{"formula": "NaMgMnCl6", "sg": "C2/c", "xc": "r²SCAN+U shifted to the HSE06 gap", "index of refraction at 589 nm along a principal axis tilted 35° from a": 1.64, "n(589 nm) at 37° from c": 1.96, "b-axis refractive index at 589 nm": 2.06}
{"formula": "Ca2ZnAs2", "sg": "Cmc21", "xc": "r²SCAN shifted to the HSE06 gap", "refractive index at 589 nm for light polarized along a": 3.53, "b-axis refractive index at 589 nm": 3.59, "n_c(589 nm)": 3.46}
{"formula": "BaHfOS₂", "sg": "P4/mmm, no. 123", "xc": "r²SCAN shifted to the HSE06 gap", "n_o(589 nm)": 2.75, "n_c(589 nm)": 2.38}
{"formula": "sodium thallium titanium chloride NaTl₂TiCl₆", "sg": "P1̄, no. 2", "xc": "r²SCAN+U+rVV10 shifted to the HSE06 gap", "RI (λ = 589 nm, close to the ac-plane normal)": 1.97, "n(589 nm) at 10° from c": 1.97, "index of refraction at 589 nm along a principal axis tilted 29° from a": 1.98}
{"formula": "C₁₂H₂₂O₄Pb", "sg": "P1̄, no. 2", "xc": "r²SCAN shifted to the HSE06 gap + spin-orbit coupling", "index of refraction at 589 nm along a principal axis tilted 34° from a": 1.66, "n (λ = 589 nm, E at 37° to b)": 1.67, "n(589 nm) at 43° from c": 1.70}
{"formula": "Ba₂Cd₂O₂TeSe", "sg": "P3m1, no. 156", "xc": "r²SCAN shifted to the HSE06 gap + spin-orbit coupling", "n_o(589 nm)": 2.51, "n_c(589 nm)": 2.30}
{"formula": "Rb4Pr3BiS8", "sg": "R-3m", "xc": "r²SCAN+rVV10 shifted to the HSE06 gap", "n_o(589 nm)": 2.46, "n_c(589 nm)": 2.28}
{"formula": "BaCa(SO₄)₂", "sg": "P3̄m1, no. 164", "xc": "r²SCAN shifted to the HSE06 gap", "n_o(589 nm)": 1.57, "n_c(589 nm)": 1.59}
{"formula": "Cs₂NaMn(CN)₆", "sg": "P2₁/c, no. 14", "xc": "r²SCAN shifted to the HSE06 gap", "index of refraction at 589 nm along a principal axis tilted 6° from a": 1.65, "refractive index at 589 nm nearly normal to the ab plane": 1.66, "b-axis refractive index at 589 nm": 1.66}
{"formula": "barium neodymium ruthenium oxide Ba₃NdRu₂O₉", "sg": "P6₃/m, no. 176", "xc": "r²SCAN shifted to the HSE06 gap", "n_o(589 nm)": 2.22, "n_c(589 nm)": 2.73}
{"formula": "Sr2CoSi2O7", "sg": "P-421m", "xc": "r²SCAN+U shifted to the HSE06 gap", "n_o(589 nm)": 1.70, "n_c(589 nm)": 1.69, "experiment": "refractive index = 1.6487 (at 589 nm, middle principal value), refractive index = 1.6766 (at 589 nm, greatest principal value)"}
{"formula": "RaLa2ZnS5", "sg": "I4/mcm", "xc": "r²SCAN+rVV10 shifted to the HSE06 gap", "n_o(589 nm)": 2.64, "n_c(589 nm)": 2.59}
{"formula": "CuGaTeSe", "sg": "I2₁2₁2₁, no. 24", "xc": "r²SCAN+rVV10 shifted to the HSE06 gap", "refractive index at 589 nm for light polarized along a": 3.58, "b-axis refractive index at 589 nm": 3.56, "n_c(589 nm)": 3.54}
{"formula": "potassium yttrium protactinium sulfide KYPaS₄", "sg": "Imma, no. 74", "xc": "r²SCAN+rVV10 shifted to the HSE06 gap", "refractive index at 589 nm for light polarized along a": 2.09, "b-axis refractive index at 589 nm": 2.29, "n_c(589 nm)": 2.28}
{"formula": "CaSnS3", "sg": "Pnma", "xc": "r²SCAN shifted to the HSE06 gap", "refractive index at 589 nm for light polarized along a": 3.20, "b-axis refractive index at 589 nm": 3.07, "n_c(589 nm)": 2.83}
{"formula": "Tl₂NpCl₄F₂", "sg": "C2/m, no. 12", "xc": "r²SCAN+rVV10 shifted to the HSE06 gap", "n(589 nm) at 46° from c": 1.85, "b-axis refractive index at 589 nm": 1.94, "index of refraction at 589 nm along a principal axis tilted 37° from a": 1.95}
{"formula": "lead indium protactinium telluride Pb₂In₃PaTe₆", "sg": "C2/m, no. 12", "xc": "r²SCAN shifted to the HSE06 gap + spin-orbit coupling", "b-axis refractive index at 589 nm": 4.68, "index of refraction at 589 nm along a principal axis tilted 40° from a": 4.70, "n(589 nm) at 21° from c": 4.88}
{"formula": "AgPbH₂Cl₈", "sg": "P1̄, no. 2", "xc": "r²SCAN+rVV10 shifted to the HSE06 gap", "n (λ = 589 nm, E at 27° to b)": 1.94, "refractive index at 589 nm nearly normal to the ab plane": 2.08, "index of refraction at 589 nm along a principal axis tilted 32° from a": 2.26}
{"formula": "EuCuSF", "sg": "P4/nmm", "xc": "r²SCAN shifted to the HSE06 gap", "n_o(589 nm)": 2.62, "n_c(589 nm)": 2.41}
{"formula": "monoclinic ZnP₂", "xc": "r²SCAN shifted to the HSE06 gap", "n(589 nm) at 7° from c": 3.08, "b-axis refractive index at 589 nm": 3.17, "n (λ = 589 nm, E nearly ⊥ bc)": 3.23, "experiment": "ZnP2 (P41212): refractive index = 3.28 (single crystal, at 632.8 nm, in the basal plane, 293 K)"}
{"formula": "Ag2TeF6", "sg": "P42/mnm", "xc": "r²SCAN shifted to the HSE06 gap", "n_o(589 nm)": 1.78, "n_c(589 nm)": 1.80}
{"formula": "lead nickel palladium oxide Pb₂NiPdO₆", "sg": "R3, no. 146", "xc": "r²SCAN+U shifted to the HSE06 gap", "n_o(589 nm)": 2.69, "n_c(589 nm)": 2.83}
{"formula": "Th₂H₂SeS₂", "sg": "R3̄m, no. 166", "xc": "r²SCAN+rVV10 shifted to the HSE06 gap", "n_o(589 nm)": 2.80, "n_c(589 nm)": 2.69}
{"formula": "Mn₃O₂F₄", "sg": "P1̄, no. 2", "xc": "r²SCAN+U shifted to the HSE06 gap", "RI (λ = 589 nm, close to the ac-plane normal)": 2.81, "n(589 nm) at 41° from c": 2.56, "index of refraction at 589 nm along a principal axis tilted 39° from a": 2.62}